As measured, unstrained Sb (R-3m) has a volume of 29.96 Å³/atom (4 K, diffraction). Within PBE, rhombohedral elemental antimony [#166] (uniaxial strain ε = +1.5% along [11-20]) is found to have a volume of 32 Å³/atom.
Within PBEsol, MgTa2O6 [P42/mnm] (at 16 GPa) (remark: without LO-TO splitting) is found to have a highest zone-center phonon frequency of 945 cm-1.
Experimentally, VNi2 (Immm) has a volume of 11.57 Å³/atom (diffraction). Within PET-OMat-S (machine-learned potential), Pt2Mo-type VNi2 [Immm] is found to have a volume of 11 Å³/atom.
Within PBEsol, a sheet of InGaSSe (-0.5% biaxial strain in its plane) is found to have an ionization energy of 6.1 eV.
Within rigid-ion Morse (force field), GeSi<sub>2</sub>O<sub>6</sub> [#21] (external pressure of 6 GPa) is found to have a volume of 14 Å³/atom.
Within HSE03, an ultrathin sheet of Mn<sub>2</sub>AsPS<sub>6</sub> is found to have a theoretical band gap of 1.0 eV.
Within PBE+U, W<sub>2</sub>MnO<sub>6</sub> [#1] is found to have a formation energy of -2.1 eV/atom.
Within PET-OMAD-S+D3(BJ) (machine-learned potential), TeCrO6 [No. 6] is found to have a volume of 14 Å³/atom.
Within SevenNet-0 (machine-learned potential), TiTaCo<sub>6</sub> [#123] is found to have a volume of 12 Å³/atom.
An ultrathin sheet of Ga<sub>2</sub>SeS (in-plane strain: +1.5%, biaxial) was studied in PBE (remark: doubtful), where its electron affinity equals 4.1 eV.
Ca<sub>2</sub>FeMoSb<sub>4</sub> [#115] (external pressure of 6 GPa) was studied in PET-OMat-S (machine-learned potential), where its volume equals 22 Å³/atom.
Within PET-MAD-S 1.6 (machine-learned potential), ZrSi<sub>5</sub>N<sub>8</sub> [#6] is found to have a lowest optical phonon at the zone centre (negative if imaginary) of 78.54 cm⁻¹.
In experiments on SiO2 (P3221), the volume is 12.55 Å³/atom (diffraction). Within SevenNet-0 (machine-learned potential), SiO2 [I41/amd] is found to have a volume of 9 Å³/atom.
Zr6CN5 [P2/m] was studied in r2SCAN, where its density of states within about 0.4 eV of the Fermi level equals 0.298 states/eV per atom.
Ti2SiGe [Pmmm] (+1.5% biaxial strain in the (001) plane) was studied in PBE, where its density of states within about 0.2 eV of the Fermi level equals 0.571 states/eV per atom and its mean in-plane stress, positive in tension equals 3.078 GPa.
ZnGa<sub>2</sub>S<sub>4</sub> (zinc gallium sulfide) [#82] (lattice parameters set to ZnGa<sub>2</sub>Se<sub>4</sub> values) was studied in HSE06@PBE, where its theoretical smallest direct gap equals 2.919 eV.